Calculated properties

Crystal & Symmetry & Case & Theory & Remark & Result & measured \\
\hline
CsCl-type CsBr & - & - & WC & - & electron effective mass 0.31 m_0 & - \\
Zr8SiC3 & R-3m & - & r2SCAN & - & R(589 nm) 46.13 %; index of refraction at 589 nm 2.434; extinction coefficient k at 589 nm 2.506; index of refraction at 193 nm 1.780; extinction coefficient k at 193 nm 1.955 & - \\
In3Ga2Sb2As3 & Cm & - & PBEsol & - & cell volume per atom 28 Å³/atom & - \\
NbOBr$_2$ & C2, No. 5 & - & DD-r2SCANH & - & calculated bandgap 2.4 eV & - \\
VPt$_2$S$_4$Te$_2$ & C2/m, No. 12 & - & r2SCAN+rVV10 & - & magnetic moment per atom 0.2 Bohr magnetons per atom & - \\
Co$_2$Ir$_3$Al$_4$ & Pmmm, No. 47 & parallel spins & r2SCAN & - & magnetic moment per atom 0.5 Bohr magnetons per atom & - \\
AmP & Fm$\bar{3}$m, No. 225 & - & PBEsol & doubtful & electronic DOS in a window of about ±0.2 eV centered on the Fermi energy 1.583 states/eV per atom & - \\
Mg$_2$Hg$_2$ZnTe$_5$ & I$\bar{4}$m2, No. 119 & +1% (001) biaxial strain & HSE06 & - & calculated bandgap 1.3 eV & - \\
Fe$_5$BGe$_2$ & I4/mcm, No. 140 & - & PBEsol & - & magnetic moment per atom 1.2 Bohr magnetons per atom & - \\
CrB-type MnB & - & +1% (001) biaxial strain & HISS & - & magnetic moment per atom 1.4 Bohr magnetons per atom & unstrained MnB (Cmcm): saturation moment per atom 0.77 μB (10 K, vibrating-sample magnetometry) \\
HfCuSi & P6$_3$/mmc, No. 194 & - & r2SCAN+rVV10 & - & calculated bandgap 0.0 eV & - \\
In$_2$Al$_2$P$_3$Sb & R3m, No. 160 & -3% (11$\bar{2}$0) biaxial strain & PBEsol & - & cell volume per atom 24 Å³/atom & - \\
BeMg$_2$SeTe$_2$ & Imm2, No. 44 & - & HSE06 & - & electron effective mass 0.40 m_0 & - \\
TaZr$_2$SiGe & Pmc2$_1$, No. 26 & - & PET-MAD-S 1.6 (machine-learned potential) & - & K$_0$ 131 GPa & - \\
NpCuPO & P4/nmm, No. 129 & +2.4% strain along [001], no Poisson relaxation & r2SCAN & - & magnetic moment per atom 0.8 Bohr magnetons per atom & - \\
Pt2Pb3 & P-3m1 & - & vdW-DF2 & - & lowest ω$_{opt}$(Γ) (< 0 if imaginary) 34.34 1/cm & - \\
BaVO3 & Pm-3m & +1.5% uniaxial strain along [111] & LAK & doubtful & magnetic moment per atom 0.2 Bohr magnetons per atom & - \\
VSn$_2$PtS$_8$ & P$\bar{3}$m1, No. 164 & - & rev-vdW-DF2 & - & E$_f$ -0.6 eV per atom & - \\
Ti$_2$VRuN$_4$ & P$\bar{6}$m2, No. 187 & - & RPA@r2SCAN & - & E$_f$ -0.8 eV per atom & - \\
YScAu2Si2 & P3m1 & - & MACE-MPA-0 (machine-learned potential) & - & cell volume per atom 19 Å³/atom & - \\
In$_3$Al$_2$P$_3$As$_2$ & R3m, No. 160 & -3.6% (0001) biaxial strain & HSE06 & - & calculated direct gap E$_g$,dir 1.385 eV & - \\
CrMn$_2$Cl$_6$ & C2/m, No. 12 & - & B1WC & - & largest single-site spin moment (m$_{max}$) 4.533 Bohr magnetons & - \\
In3AlP2Sb2 & Amm2 & -1% uniaxial strain along [100] & PET-OMAD-S (machine-learned potential) & - & cell volume per atom 28 Å³/atom & - \\
HfPd$_2$Cu & Pmmn, No. 59 & - & PET-MAD-S 1.6 (machine-learned potential) & - & lowest ω$_{opt}$(Γ) (< 0 if imaginary) 82.03 1/cm & - \\